DFT results

triclinic InGaO₃ (space group P1) by rSCAN => computed largest gap near EF 1.589 eV, computed energy gap between occupied and unoccupied states 1.589 eV [expt.: InGaO3 (β-Ga2O3 type, C2/m): band gap 3.3 eV (approximate)]
alpha-trisilicon tetranitride (space group P31c), Bi-on-Si substitution (BiSi) (site 1 of 2), 1 of 12 replaced by HSE06@PBE => computed largest gap near EF 2.057 eV, computed energy gap between occupied and unoccupied states 1.149 eV, net μ_spin per cell 1 μ_B, largest atomic spin magnetic moment 0.146 μ_B [expt.: undoped Si3N4 (P31c): optical gap 5.6 eV (powder, diffuse reflectance edge)]
PtS (space group P42/mmc), under -0.75% of biaxial strain in the (001) plane by GGA-PBEsol => computed largest gap near EF 0.501 eV, computed energy gap between occupied and unoccupied states 0.501 eV [expt.: unstrained PtS (P42/mmc): band gap 0.64 eV (thermal gap)]
In3GaSe3S (space group P3m1) by PBE0@PBE => computed largest gap near EF 1.869 eV, computed energy gap between occupied and unoccupied states 1.869 eV
rhombohedral InGa₄AlP₆ (space group R3) by optB88-vdW => computed largest gap near EF 1.241 eV, computed energy gap between occupied and unoccupied states 1.241 eV
trigonal CdZn₅S₆ (space group P3m1), neutral vacancy on the S sublattice (VS) (site 5 of 6), 36 atoms per supercell by PBE+D3 => computed largest gap near EF 1.666 eV, computed energy gap between occupied and unoccupied states 1.666 eV
perovskite potassium metatantalate by HSE06@PBE => computed largest gap near EF 3.946 eV, computed energy gap between occupied and unoccupied states 3.946 eV [expt.: band gap 3.6 eV (perovskite)]
MgMnO₃ ilmenite, neutral Li interstitial defect (Liᵢ), 40 atoms per supercell by HSE06 hybrid DFT (remark: doubtful: the run may have ended in a false, metastable or unconverged electronic or spin state) => computed largest gap near EF 1.391 eV, computed energy gap between occupied and unoccupied states 1.022 eV, largest atomic spin magnetic moment 2.970 μ_B
orthorhombic sodium nitrite (NaNO₂) (space group Imm2) by r2SCAN meta-GGA => computed largest gap near EF 2.828 eV, computed energy gap between occupied and unoccupied states 2.828 eV [expt.: optical gap 3.22 eV (77 K, optical absorption onset)]
orthorhombic magnesium silicon nitride, B-on-Si substitution (BSi), 25% B-doped by revPBE => computed largest gap near EF 3.774 eV, computed energy gap between occupied and unoccupied states 0.000 eV [expt.: undoped MgSiN2 (wurtzite-type superstructure, orthorhombic, Pna21): band gap 5.6 eV (powder, X-ray absorption and emission spectroscopy)]
hexagonal WMoSe₂S₂ (space group P-6m2), neutral W on the Se site (WSe), 24 atoms per supercell by rev-vdW-DF2 => computed largest gap near EF 0.356 eV, computed energy gap between occupied and unoccupied states 0.000 eV [expt.: WMoSe2S2 (alloy, P63/mmc): optical gap 1.74 eV (nanostructure, UV-Vis absorbance)]
orthorhombic hafnium titanate (HfTiO₄) (space group Pmc2₁), neutral vacancy on the O sublattice (VO) (next to 2 Ti), 24 atoms per supercell by HSE06 hybrid DFT => computed largest gap near EF 3.125 eV, computed energy gap between occupied and unoccupied states 1.464 eV [expt.: HfTiO4 (orthorhombic, Pbcn): optical gap 3.42 eV (film, annealed, indirect allowed transition, XPS Hf:Ti 0.38:0.62, optical absorption)]
Sc2Ge2Te5 (space group P-3m1), neutral Te vacancy (next to 3 Ge and 3 Sc), 36-atom cell by rev-vdW-DF2 => computed largest gap near EF 0.333 eV, computed energy gap between occupied and unoccupied states 0.333 eV
cubic aluminum monophosphide by HSE06 hybrid DFT => computed largest gap near EF 2.414 eV, computed energy gap between occupied and unoccupied states 2.414 eV [expt.: band gap 2.45 eV (zincblende, 298 K, indirect)]
orthorhombic Ge₂SnSiO₈ (space group Immm), neutral vacancy on the O sublattice (VO) (next to 2 Ge and 1 Sn), 36 atoms per supercell by PBE+D3 => computed largest gap near EF 1.856 eV, computed energy gap between occupied and unoccupied states 1.856 eV
monoclinic Sn₂Si₃Ge₅ (space group C2), Ga-on-Si substitution (GaSi) (site 1 of 2), 1 of 9 replaced by GGA-PBEsol => computed largest gap near EF 0.358 eV, computed energy gap between occupied and unoccupied states 0.000 eV
orthorhombic Mg₃B₂O₆ (space group Pnnm) by PBE+D3(BJ) => computed largest gap near EF 5.432 eV, computed energy gap between occupied and unoccupied states 5.432 eV
tetragonal BaMn₂Sb₂ (space group I4/mmm) by PBE0 => computed largest gap near EF 1.421 eV, computed energy gap between occupied and unoccupied states 1.421 eV, largest atomic spin magnetic moment 4.351 μ_B [expt.: band gap 0.41 eV (tetragonal ThCr2Si2-type, four-probe electrical resistivity), ordered moment 3.83 μB (for Mn, at 6 K, by neutron diffraction, on a single crystal)]
cubic trisodium bismuthide, Te-on-Bi substitution (TeBi), 1 of 8 replaced by r2SCAN meta-GGA => computed largest gap near EF 0.222 eV, computed energy gap between occupied and unoccupied states 0.000 eV [expt.: Na3Bi (monolayer (single triple layer), (001) oriented, P63/mmc): band gap 0.44 eV (monolayer, film, 5 K, scanning tunnelling spectroscopy)]
trigonal InAlN₂ (space group P3m1), neutral vacancy on the N sublattice (VN) (site 5 of 6), 36 atoms per supercell by GGA-PBEsol => computed largest gap near EF 0.569 eV, computed energy gap between occupied and unoccupied states 0.000 eV [expt.: Al0.5In0.5N (alloy, wurtzite, P63mc): optical gap 2.56 eV (film, sputtered on sapphire, degenerate n-type 10^20-10^21 cm-3, Burstein-Moss shifted)]
trigonal YScInN₃ (space group P3m1), neutral Sc on the In site (ScIn), 24 atoms per supercell by GGA-PBEsol => computed largest gap near EF 0.892 eV, computed energy gap between occupied and unoccupied states 0.892 eV
monoclinic LaYTa₂O₈ (space group C2), neutral vacancy on the Ta sublattice (VTa) (site 1 of 2), 24 atoms per supercell by GGA-PBE => computed largest gap near EF 2.998 eV, computed energy gap between occupied and unoccupied states 0.662 eV
monoclinic Ga₇AlN₈ (space group Cm) by HSEsol => computed largest gap near EF 3.428 eV, computed energy gap between occupied and unoccupied states 3.428 eV
monoclinic Zn₉Te₈Cl (space group Cm), close dopant pair by HSE06 hybrid DFT => computed largest gap near EF 2.495 eV, computed energy gap between occupied and unoccupied states 2.495 eV
orthorhombic LiSiNO (space group Pca2₁) by PBE0@PBE => computed largest gap near EF 7.819 eV, computed energy gap between occupied and unoccupied states 7.819 eV
trigonal MgZn₅O₆ (space group P3m1) by PBE0 => computed largest gap near EF 3.376 eV, computed energy gap between occupied and unoccupied states 3.376 eV
Ta3NbN4O4 (space group Cm), C substituting for N (next to 1 Nb and 1 Ta), 8.33% C by GGA-PBE => computed largest gap near EF 1.314 eV, computed energy gap between occupied and unoccupied states 0.264 eV
trigonal Ga₄Te₂SeS (space group P3m1) by r2SCAN+rVV10 => computed largest gap near EF 0.519 eV, computed energy gap between occupied and unoccupied states 0.519 eV
trigonal TiSiC₂ (space group P3m1), Ta-on-Ti substitution (TaTi) (site 1 of 2), 1 of 8 replaced by vdW-DF-C09 => computed largest gap near EF 0.848 eV, computed energy gap between occupied and unoccupied states 0.000 eV
In3Al3As5Sb (space group Cm), Zn substituting for Al (site 3 of 3), 16.7% Zn by mBJ => computed largest gap near EF 0.953 eV, computed energy gap between occupied and unoccupied states 0.000 eV
trigonal CdZn₅S₃Te₃ (space group P3m1), neutral Te on the S site (TeS) (site 3 of 3), 36 atoms per supercell by HSE06 hybrid DFT => computed largest gap near EF 0.789 eV, computed energy gap between occupied and unoccupied states 0.789 eV
WO3 (space group Cmcm) by r2SCAN meta-GGA => computed largest gap near EF 1.906 eV, computed energy gap between occupied and unoccupied states 1.906 eV [expt.: WO3 (phase not stated): band gap 2.8 eV (orthorhombic)]